Calculated properties

At the hybrid DFT (HSE06) level, Cs2RbMnO4 in Imm2 shows a cell volume per atom of 23 Å³/atom.
According to DFT (r2SCAN), Sc5Sb3PSe in Cm has a cell volume per atom of 23 Å³/atom.
According to SevenNet-0 (machine-learned potential), SrCaAg in I4mm has a cell volume per atom of 34 Å³/atom.
At the SCAN+rVV10 level, KGaSe2 in C2/c shows a cell volume per atom of 29 Å³/atom.
At the DFT (PBEsol) level, B3AlSb3As in Pmm2 shows a cell volume per atom of 19 Å³/atom.
At the DFT (r2SCAN) level, La4Zn2In in R-3m shows a cell volume per atom of 30 Å³/atom.
According to DFT (PBEsol), Ag3Cd in Pm-3m has a cell volume per atom of 17 Å³/atom.
According to r2SCAN+D3(BJ), Y2STeSe in Cm has a cell volume per atom of 29 Å³/atom.
According to DFT (PBEsol), Fe5SiGe2 in I4/mmm has a cell volume per atom of 11 Å³/atom.
At the DFT (PBEsol) level, LaY5Al4 in P4/mmm shows a cell volume per atom of 25 Å³/atom.
At the PET-OMat-S (machine-learned potential) level, MgRh3In2 in P-3m1 shows a cell volume per atom of 16 Å³/atom.
According to DFT (PBEsol), ScCu2Si in Cmcm has a cell volume per atom of 14 Å³/atom.
At the rev-vdW-DF2 level, Ac2SiI2 in C2/m shows a cell volume per atom of 41 Å³/atom.
According to DFT (PBEsol), Zr2Ti4TaMoGe4 in I4mm has a cell volume per atom of 16 Å³/atom.
At the EAM (force field) level, WMoPt4 in P4/mmm shows a cell volume per atom of 16 Å³/atom.
At the DFT (PBEsol) level, BaPt3 in R-3m shows a cell volume per atom of 24 Å³/atom.
At the DFT (PBEsol) level, Hf3NbC2Si2 in P3m1 shows a cell volume per atom of 15 Å³/atom.
At the DFT (PBEsol) level, Ti4IrAu in P4/mmm shows a cell volume per atom of 16 Å³/atom.
According to MACE-MPA-0 (machine-learned potential), BaCaScTaO6 in F-43m has a cell volume per atom of 14 Å³/atom.
According to DFT (PBEsol), CaFeO2Cl in C2/m has a cell volume per atom of 16 Å³/atom. In the lab, CaFeO2Cl (C2/m) shows a volume of 16.21 Å³/atom (diffraction).
According to PET-OMat-S (machine-learned potential), InAl2GaAs2Sb2 in Cm has a cell volume per atom of 28 Å³/atom.
According to DFT (r2SCAN), Zr3Ti3GaSb2 in P-62m has a cell volume per atom of 20 Å³/atom.
According to HSE12s, Ba2Cu2S3O in Fmmm has a cell volume per atom of 22 Å³/atom.
According to SevenNet-l3i5 (machine-learned potential), Y2Cu8Al3Ga in P-4m2 has a cell volume per atom of 15 Å³/atom.
According to hybrid DFT (HSE06), CdF2 in P42/mnm has a cell volume per atom of 16 Å³/atom. Experiment gives CdF2 (Fm-3m) a volume of 13.03 Å³/atom (diffraction).
According to DFT (PBEsol), Co5Ga in C2/m has a cell volume per atom of 11 Å³/atom.
According to PET-OMAD-S (machine-learned potential), Y4Se3STe2 in C2 has a cell volume per atom of 30 Å³/atom.
According to hybrid DFT (HSE06), MgCd2S2Se in Cm has a cell volume per atom of 26 Å³/atom.
At the DFT (r2SCAN) level, Hf2PtGa2 in C2/m shows a cell volume per atom of 18 Å³/atom.
At the DFT (r2SCAN) level, Zr2CoGa in P21/m shows a cell volume per atom of 18 Å³/atom.
At the MACE-MPA-0 (machine-learned potential) level, In2ScPd3 in P4/mmm shows a cell volume per atom of 18 Å³/atom.
According to DFT (PBEsol), Ga3Al2As5 in C2/m has a cell volume per atom of 19 Å³/atom.